DFT results

At the DFT (PBEsol) level, CsRbMgPb (space group Ama2) shows a theoretical band gap of 0.00 eV.

At the DFT (PBEsol) level, Pt2Ga2Sn (space group No. 164) shows a volume per atom of 18.0 Å3/atom.

At the vdW-DF level, Zn3SSeTe (space group No. 44) (uniaxial [010] strain of +1.5%) shows an average electron effective mass of 0.12 m0.

According to TASK, Mg2BiSbN4 (space group No. 31) has a theoretical direct band gap of 2.309 eV.

According to DFT (PBEsol), MgAu2Ga (space group No. 225) ((001) biaxial strain, ε = +2.4%) (remark: doubtful) has an average Fermi velocity of 10.74 10⁵ m/s.

At the MS0 level, V (space group No. 194) shows a theoretical band gap of 0.00 eV. In experiments on V (Im-3m), the band gap is 0 eV (a metal, no gap).

At the SCAN+rVV10 level, stannite Cu2ZnSiTe4 (space group No. 121) shows a volume per atom of 25.9 Å3/atom.

At the PET-OMat-S (machine-learned potential) level, Pd3Ag2Sn (space group No. 65) (remark: without LO-TO splitting) shows a highest-frequency Γ mode without LO–TO splitting of 178 cm-1.